First-principles data

When tetragonal ordered Hf<sub>0.5</sub>Zr<sub>0.5</sub>O<sub>2</sub> (P-4m2, no. 115) is calculated with HSE06+D3(BJ), the calculated E<sub>g</sub> (direct) is 6.060 eV.

We ran optB86b-vdW on WMoO6 (Amm2) (remark: doubtful: the gap is so narrow that the bands may be crossed or inverted) and found that its calculated E<sub>g</sub> (direct) is 0.917 eV.

When 4H-SiC (initial symmetry P63mc, configuration 1) is calculated with HSE06, the calculated E<sub>g</sub> (direct) is 4.449 eV. When SiC (3C, F-43m) is measured, the smallest direct gap is 6.0 eV (298 K).

We ran HSE06@PBE on inverse spinel Mg2SnO4 (Imma) and found that its calculated E<sub>g</sub> (direct) is 4.161 eV.

When trigonal AlGa<sub>2</sub>N<sub>3</sub> (P3m1, no. 156) (ordered, space group P3m1, 33% unlike pairs) is calculated with GGA-PBEsol, the calculated E<sub>g</sub> (direct) is 2.393 eV. In experiments on AlGa2N3 (alloy, P63mc), the band gap is 4.09 eV (film, photoluminescence peak).

When MoSSe (P-6m2) (-1.5% uniaxial strain along [11-20], other dimensions held) is calculated with optB88-vdW, the calculated E<sub>g</sub> (direct) is 1.089 eV.

We ran GW (G₀W₀@PBE) on monoclinic NbTaO<sub>5</sub> (Pm, no. 6) (+3% (001) biaxial strain) and found that its calculated E<sub>g</sub> (direct) is 2.974 eV.

We ran GW (G₀W₀@PBE) on cubic ZnS and found that its calculated E<sub>g</sub> (direct) is 3.155 eV. Experiment gives it a band gap of 3.68 eV (zincblende, 300 K).

We ran r²SCAN on orthorhombic ordered Ge<sub>0.25</sub>Si<sub>0.75</sub> (Cmcm, no. 63) ([001] axis strained by +4.5%, remaining dimensions unchanged) and found that its calculated E<sub>g</sub> (direct) is 0.479 eV.

We ran r²SCAN+rVV10 on trigonal AlInCu<sub>2</sub>O<sub>4</sub> (P-3m1, no. 164) (same cell size and shape as Cu<sub>2</sub>GaAlO<sub>4</sub>) and found that its calculated E<sub>g</sub> (direct) is 2.165 eV.

We ran PBE0@PBE on beta-NaFeO2-type InLiS<sub>2</sub> and found that its calculated E<sub>g</sub> (direct) is 4.021 eV. Experiment gives it a band gap of 3.54 eV (single crystal).

We ran GGA-PBE on a two-dimensional structure of BiSbSe<sub>2</sub>Te (under an in-plane biaxial strain of +1%) and found that its calculated E<sub>g</sub> (direct) is 1.135 eV.